Calculated properties

According to GGA-PBE, γ-TiAl [P4/mmm] (biaxial ε∥ = -1.2%, (100) plane) has an atomic volume of 16.0 Å^3/atom.
At the GGA-PBE level, orthorhombic Hf1 O8 Ti3 [Immm] shows an atomic volume of 11.2 Å^3/atom.
According to GGA-PBE, rhombohedral S1 Se1 Zn2 [R3̄m] has an atomic volume of 18.0 Å^3/atom.
According to GGA-PBEsol, Ga3PAsSb [Cm] has an atomic volume of 23.5 Å^3/atom.
According to AM05, cubic Ta2 Zr1 [Fd3̄m] has an atomic volume of 19.6 Å^3/atom.
At the MACE-MPA-0 (machine-learned potential) level, tetragonal Ge1 N8 Si5 [I4̄] (under 4 GPa) shows an atomic volume of 9.9 Å^3/atom.
At the GGA-PBEsol level, trigonal Ag1 Au2 Sn2 [P3m1] shows an atomic volume of 21.8 Å^3/atom.
At the GGA-PBEsol level, hexagonal Co1 Mn1 O6 Y2 [P6̄m2] (biaxial ε∥ = +1%, (112̄0) plane) (remark: not the ground state) shows an atomic volume of 12.1 Å^3/atom.
Experiment gives unstrained AlPO4 (P3121) a volume of 12.89 Å³/atom (diffraction). At the GGA-PBE level, berlinite AlPO4 [P3121] (-1% biaxial strain in the (0001) plane) shows an atomic volume of 13.5 Å^3/atom.
According to PET-OMAD-S (machine-learned potential), monoclinic Ga1 In1 P2 [Cm] (under 0.5 GPa) has an atomic volume of 22.5 Å^3/atom.
According to PET-MAD-S 1.6 (machine-learned potential), tetragonal Ge1 In1 Sc1 Se4 [I4̄m2] (biaxial ε∥ = +3%, (001) plane) has an atomic volume of 25.4 Å^3/atom.
At the WC level, trigonal C1 N5 Zr6 [P3̄m1] shows an atomic volume of 12.1 Å^3/atom.
At the PET-OMat-S (machine-learned potential) level, tetragonal Mo1 N1 Ti1 [I4̄m2] (biaxial ε∥ = +0.8%, (001) plane) shows an atomic volume of 12.4 Å^3/atom.
At the PBE+U level, rhombohedral Al18 Er2 Gd1 Y3 [R3m] shows an atomic volume of 19.5 Å^3/atom.
According to GGA-PBEsol, beta-pyrochlore CsOs₂O₆ has an atomic volume of 14.4 Å^3/atom.
At the GGA-PBE level, In5P2As3 [Imm2] (+1% biaxial strain in the (010) plane) shows an atomic volume of 28.7 Å^3/atom.
According to PBE+U, monoclinic Eu1 Mn1 O6 Si2 [C2/c] has an atomic volume of 12.6 Å^3/atom.
According to GGA-PBE, tetragonal Hf1 O6 Sn1 Sr2 [I4/m] has an atomic volume of 13.8 Å^3/atom.
According to GGA-PBE, rhombohedral Al2 Cu1 Ni1 [R3m] has an atomic volume of 13.5 Å^3/atom.
According to AM05, TiTaRu2 [P4/mmm] (+2% biaxial strain in the (110) plane) has an atomic volume of 15.0 Å^3/atom.
Experiment gives unstrained PbSb2O6 (P-31m) a volume of 14.49 Å³/atom (diffraction). At the PET-OMat-S (machine-learned potential) level, rosiaite (PbSb₂O₆) (biaxial ε∥ = +0.8%, (101̄0) plane) shows an atomic volume of 15.4 Å^3/atom.
According to PET-OMat-S (machine-learned potential), orthorhombic Ge1 Si1 [Pmm2] (biaxial ε∥ = +0.8%, (001) plane) has an atomic volume of 22.2 Å^3/atom.
According to GGA-PBE, monoclinic Ni1 Pt2 Si4 Ti1 [Pm] has an atomic volume of 14.8 Å^3/atom.
According to r²SCAN, tetragonal Nb1 O6 Pb2 Zr1 [P4/mmm] (biaxial ε∥ = +2%, (001) plane) has an atomic volume of 14.3 Å^3/atom.
According to GGA-PBE, tetragonal Cu1 Nb2 Pt1 [P4/mmm] has an atomic volume of 16.2 Å^3/atom.
When Ge1 Pt1 (Pnma) is measured, the volume is 16.08 Å³/atom (diffraction). At the MACE-MPA-0 (machine-learned potential) level, cubic Ge1 Pt1 [P2₁3] shows an atomic volume of 16.6 Å^3/atom.
At the SevenNet-0 (machine-learned potential) level, tetragonal Ba2 O9 Pb1 Ti3 [P4/mmm] shows an atomic volume of 12.9 Å^3/atom.
According to GGA-PBEsol, hexagonal C2 W1 Zr1 [P6̄m2] ([11̄00] axis strained uniaxially by +1.2%) has an atomic volume of 11.6 Å^3/atom.
At the GGA-PBE level, monoclinic Ni2 Pd1 Sb4 Zn1 [P2/m] shows an atomic volume of 19.8 Å^3/atom.
At the CHGNet 0.3.0 (machine-learned potential) level, rhombohedral Bi1 Ga2 In1 O6 [R3] shows an atomic volume of 12.4 Å^3/atom.
According to CHGNet 0.3.0+D3(BJ) (machine-learned potential), CuAu-ordered Ga₂AsSb ([001] axis strained uniaxially by +0.5%) has an atomic volume of 25.2 Å^3/atom.
At the r²SCAN level, rhombohedral Al1 N2 Y1 [R3̄m] shows an atomic volume of 11.4 Å^3/atom.